DFT results

AgThAsO [P4/nmm, No. 129] by DFT-PBEsol → DOS within ~0.4 eV of EF 0.037 states/eV per atom
Ga3In4Zn4Ge [P1, No. 1] by SevenNet-l3i5 (machine-learned potential) → aggregate shear-wave velocity VS 1.083 km/s, elastic Debye temperature θD 133.1 K
CdBaOPo (11-20) [P63mc, No. 186], thickness t = 11.1 Å by r2SCAN+D4 → ionization energy 4.66 eV
In4N3As [P3m1], neutral N vacancy (site 1 of 3), 32-atom cell by DFT (LDA) → theoretical HOMO-LUMO energy gap ΔEHL 0.000 eV
IrSrBN [P4/nmm, No. 129] by DFT-r2SCAN → a-axis lattice constant 3.773 Å, length of lattice vector c 8.055 Å, density ρ 8.822 g/cm³, average nearest-neighbor distance 1.925 Å, minimum nearest-neighbour distance 1.388 Å
Al2Pt2Ba (100) [P4/nmm, No. 129], thickness t = 8.9 Å by DFT-r2SCAN → surface energy σ 0.86 J m-2
SnPdZr [P63/mmc, No. 194] by DFT-PBEsol → volume 18.8 Å³ per atom; vs observed: SnPdZr (F-43m): volume 21.05 Å³/atom (diffraction)
Hf3Ti2C5 [Immm] by DFT-r2SCAN → heat of formation -1.08 eV atom⁻¹
Pt2Ir3La [P6/mmm, No. 191], neutral Ir-on-Pt antisite defect, 36-atom cell, μi = μi(pure element) by r2SCAN+SOC (remark: doubtful: it includes the strain energy of another functional's geometry) → formation enthalpy 0.68 eV
AlAgTe2 (110) [Pmn21, No. 31], thickness t = 7.9 Å by DFT-PBEsol (remark: doubtful: this method may have relaxed the cell to another structure than the given one) → theoretical smallest valence-to-conduction band gap at the same k-point 1.512 eV; vs observed: bulk AlAgTe2 (chalcopyrite, I-42d): band gap 2.27 eV (300 K)
Mg2GeO4 [Imma, No. 74], Ti replacing Ge, site fraction 1/4 by DFT-r2SCAN → a-axis lattice constant 5.900 Å, length of lattice vector b 5.907 Å, length of lattice vector c 8.371 Å, average nearest-neighbor distance at the 6-coordinate dopant site 1.977 Å, relative change in volume per atom 0.956 %
Ga2InSb3 (110) [C2221, No. 20], thickness t = 12.0 Å by r2SCAN-L (remark: doubtful: it includes the strain energy of another functional's geometry) → surface energy σ 0.30 J m-2